DFT results

## tellurium dioxide (TeO₂) (P-42₁c)
HSE06 results
volume: 17.2 Å^3/atom
experiment: TeO2 (P41212): volume 14.70 Å³/atom (diffraction)

## CrO₂·H₂O (P1)
r2SCAN results
formation energy: -1.55 eV/atom

## RbNaCrO₄ (P6₃)
r2SCAN+rVV10 results
elastic shear modulus: 10 GPa
modulus of elasticity: 28 GPa

## NaAg₂SbS₃ (Cc)
r2SCAN+rVV10 results
volume: 23.1 Å^3/atom

## lanthanum oxyhydroxide (LaO(OH)) (P2₁)
r2SCAN results
volume: 13.3 Å^3/atom

## LiV₄O₈ (Pm)
r2SCAN+U results
mass per unit volume: 4.18 g/cm³
energy relative to competing phases: 43 meV per atom

## BaCd₂As₂ (I4/mmm)
HSE06 results
calculated minimum direct band gap: 0.71 eV
experiment: BaCd2As2 (CaAl2Si2-type trigonal, P-3m1): band gap 0.4 eV (ceramic, four-probe electrical resistivity versus temperature)

## Cs₂PdBr₃Cl (Amm2), compare: mixture
PBEsol results
V0 (PBEsol): 39.41 Å^3/atom
E_f (PBEsol): -1.275 eV/atom

## Li2AgAs (P63/mmc)
r2SCAN+rVV10 results
volume: 16.8 Å^3/atom

## GeTe (R-3m)
r2SCAN+rVV10 results
magnetic moment: 0.00 μB/atom

## ordered Cd₀.₂₅Zn₀.₇₅S (P-43m)
HSEsol results
calculated band gap: 2.87 eV
experiment: Cd0.25Zn0.75S (alloy, P63mc): band gap 3.2 eV (film, optical absorption)

## Ca₂Ni₃Zn₁₄ (R-3m)
r2SCAN results
mass per unit volume: 6.87 g/cm³
energy relative to competing phases: -30 meV per atom
energy of cohesion: 2.32 eV/atom
DOS at the Fermi level: 0.40 per eV per atom

## KTi₄CO₄ (R-3m), spin polarization neglected
r2SCAN results
mass per unit volume: 4.70 g/cm³
energy of cohesion: 6.15 eV/atom
DOS at the Fermi level: 0.638 per eV per atom

## CsLuTe₂ (R-3m)
DD-r2SCANH with spin-orbit coupling results
calculated band gap: 2.05 eV

## UNpB₄ (P6/mmm)
r2SCAN results
mass per unit volume: 12.73 g/cm³
energy relative to competing phases: 18 meV per atom
energy of cohesion: 6.32 eV/atom
DOS at the Fermi level: 0.78 per eV per atom

## Ba₂ScGaTe₅ (Cmc2₁)
HSE06 results
calculated minimum direct band gap: 1.19 eV

## NbSBr (R3m)
HSE06 results
calculated band gap: 1.08 eV

## nickel orthosilicate (Ni₂SiO₄) (Cmmm)
r2SCAN+U results
volume: 9.7 Å^3/atom
experiment: Ni2SiO4 (Pnma): volume 10.11 Å³/atom (diffraction)

## VMn2Zn (Fm-3m)
r2SCAN results
maximum local magnetic moment: 3.45 μ_B
magnetization: 0.92 T
unsigned degree of spin polarisation at EF: 5 %

## half-Heusler LiCaP
r2SCAN+rVV10 results
formation energy: -1.10 eV/atom

## Hg3TeCl4 (R3)
PBE results
magnetic moment: 0.00 μB/atom

## LaIr₂SnSi (P4/nmm)
PBE results
mass per unit volume: 11.02 g/cm³
energy relative to competing phases: 100 meV per atom
energy of cohesion: 6.07 eV/atom
DOS at the Fermi level: 0.69 per eV per atom

## LiYb₂In₃ (P3m1)
r2SCAN results
bulk modulus K: 41 GPa

## ZnCl2 (Pna21)
r2SCAN results
magnetic moment: 0.00 μB/atom